rhombohedral Na₄P₂Sr (R3̄m, no. 166) by LAK -> magnetic moment 0.00 μB/atom
tetragonal CdMnO₂ (I4̄2d, no. 122) by r²SCAN+U -> ΔH_f -1.59 eV atom⁻¹
tetragonal CoIr₅Os₂ (P4/nmm, no. 129) by r2SCAN -> maximum magnetic moment on an individual atom 2.00 μB, J_s 0.00 T, abs((N_↑ − N_↓)/(N_↑ + N_↓)) at E_F 0.0 %, E(lowest non-FM order) − E(FM) -4.5 meV per magnetic atom
triclinic Cl₅H₃NSb (P1, no. 1) by optB86b-vdW -> D_calc 2.63 g/cm³
NO (P21/m) by r²SCAN+D4 -> magnetic moment 0.00 μB/atom
monoclinic B₂CaO₄ (C2/c, no. 15) by PBE -> calculated E_g (direct) 5.39 eV
NpRh2Sb2 (I4/mmm) by PBE -> maximum magnetic moment on an individual atom 3.98 μB, J_s 0.00 T, abs((N_↑ − N_↓)/(N_↑ + N_↓)) at E_F 0.0 %, E(lowest non-FM order) − E(FM) -41 meV per magnetic atom
triclinic C₃HS₅Cl (P1, no. 1) by r²SCAN+D4 -> cell volume per atom 18.4 Å³/atom
orthorhombic AgCuS (Pnma, no. 62) by PBE -> cell volume per atom 18.6 Å³/atom; vs measured: AgCuS (Pmc21): volume 17.58 Å³/atom (13 K, diffraction)
monoclinic Ag₂BeCs₂P₂ (C2/m, no. 12) by HSE06 -> calculated E_g (direct) 2.74 eV, D_calc 3.74 g/cm³, energy relative to the most stable decomposition products 39 meV/atom
orthorhombic CSW (Pmmn, no. 59) by r²SCAN+rVV10 -> ΔH_f 0.19 eV atom⁻¹
LiEuSb (Pnma) by r2SCAN -> shear modulus 31 GPa, tensile modulus 72 GPa
CeBeN2 (Cmcm) by r2SCAN -> D_calc 6.73 g/cm³, E_coh 5.75 eV atom⁻¹
tetragonal AgSb₂Sm (P4/nmm, no. 129) by PBEsol -> cell volume per atom 24.0 Å³/atom
triclinic Hg₃O₆Re (P1̄, no. 2) by r²SCAN+rVV10 -> shear modulus 6 GPa, tensile modulus 18 GPa
monoclinic BiCsGeS₄ (P2₁, no. 4) by r²SCAN+rVV10 -> D_calc 4.55 g/cm³, energy relative to the most stable decomposition products -19 meV/atom, E_coh 3.61 eV atom⁻¹; vs measured: BiCsGeS4 (monoclinic): density 4.482 g/cm³ (153 K, calculated from X-ray cell)
rhombohedral AlCu₃F₁₂K₃ (R3̄m, no. 166) by r2SCAN -> cell volume per atom 12.9 Å³/atom
rhombohedral LiNdSe₂ (R3̄m, no. 166) by HSE06 (remark: 4f levels left out) -> calculated band gap E_g 2.01 eV
rhombohedral Li₂Mn₃NiO₈ (R3̄m, no. 166), double counting: following, kelvin: 600 by PBEsol+DMFT at 600 K, paramagnetic -> DMFT bandgap E_g in the PM phase 2.1 eV, maximum single-axis long-lived local moment of the paramagnetic phase from DMFT 3.0 μB, largest unscreened (instantaneous) local moment along one axis within DMFT 3.14 μB
tetragonal CsO₅V₂ (P4/nmm, no. 129) by r²SCAN+U -> maximum magnetic moment on an individual atom 0.64 μB, J_s 0.00 T, E(lowest non-FM order) − E(FM) -23 meV per magnetic atom
tetragonal AsBiLaNi₂ (P4/nmm, no. 129) by PBEsol+DMFT at 600 K with a fixed double counting -> spectral weight on magnetic ions normalised to the total at the poorer edge of the DMFT energy gap, assigned 0 if there is no gap or a broad band sets it 0.0 %
tetragonal AsMnPd (P4/nmm, no. 129) by r2SCAN -> D_calc 8.03 g/cm³, energy relative to the most stable decomposition products 37 meV/atom, E_coh 3.82 eV atom⁻¹, electronic density of states at the Fermi level N(E_F) 0.29 per eV per atom
NaOs2O2Br6 (Immm) by rev-vdW-DF2 -> calculated band gap E_g 0.00 eV
trigonal CuMgP₂Y (P3m1, no. 156) by r²SCAN+rVV10 -> D_calc 4.23 g/cm³, energy relative to the most stable decomposition products 3 meV/atom, E_coh 4.53 eV atom⁻¹